First-principles data

Task: estimate the DFT-r2SCAN result for CrScN2 [R-3m].
Answer: hole eff. mass (ab plane) 1.1 m₀ and hole mass parallel to the c-axis 1.2 m₀

Q: What does r2SCAN+U give for CrBiGeO5 [P-1]?
A: The electric field gradient V_zz at Bi is -59.3 ×10²¹ V/m², the quadrupole asymmetry parameter for bismuth is 0.19, the magnitude of e²qQ/h at the Bi site is 605 MHz, the highest-frequency Bi NQR line is 101 MHz, the electric field gradient V_zz at Ge is 4.78 ×10²¹ V/m² and the quadrupole asymmetry parameter for germanium is 0.38.

Task: estimate the r2SCAN + SOC result for MnLiCsCl4 [P21/m].
Answer: magnetocrystalline anisotropy coefficient 0.042 MJ/m³ and magnetocrystalline anisotropy energy 0.050 meV per magnetic atom

Q: What does DFT-r2SCAN give for BiAlB2O6 [C2]?
A: The electron band mass is 0.87 m₀.

Task: estimate the DFT-r2SCAN result for Pu2Ni4GaSi3 [P-4m2].
Answer: mean atoms-in-molecules (AIM) charge on Pu 1.45 e, mean atoms-in-molecules (AIM) charge on Ni -0.67 e, mean atoms-in-molecules (AIM) charge on Ga 0.11 e and mean atoms-in-molecules (AIM) charge on Si -0.12 e

Q: What does DFT-r2SCAN give for Gd2Be2GeO7 [P-421m]?
A: The energy above the convex hull is 0.0 meV per atom, the energy of cohesion is 6.37 eV per atom and the ρ is 6.39 g/cm3.

Q: What does DFT-r2SCAN give for GaPd6La2B [Pmmn]?
A: The real part ε_1 of the complex permittivity for 633 nm light is -0.29 and the imaginary dielectric function ε_2(633 nm) is 16.

Q: What does DFT-r2SCAN give for Hf5Ge3N [P63/mcm]?
A: The ρ × λ (worst axis) is 34.4 ×10⁻¹⁶ Ω m².

Q: What does DFT-r2SCAN give for CaSb2H2F14 [P21/c]?
A: The cell volume per atom is 14.1 Å^3/atom.
As measured, it has a volume of 14.18 Å³/atom (diffraction).

Task: estimate the DFT-r2SCAN result for MgIr2Zn3Ge2 [P3m1].
Answer: wavelength of the reflectance dip 500 nm and reflectance at the local minimum of the reflection spectrum 45 %

Q: What does DFT-r2SCAN give for LiMgHf2Rh4 [R-3m]?
A: The Hf 5d orbital occupancy per atom is 2.9, the occupied Hf 5d band centre relative to E_F is -2.93 eV, the Rh 4d orbital occupancy per atom is 8.5 and the occupied Rh 4d band centre relative to E_F is -2.65 eV.

Q: What does DFT-HSE06 give for SnVO5P [P-1]?
A: The maximum absolute local magnetic moment on V (atomic-sphere integration) is 1.53 μB.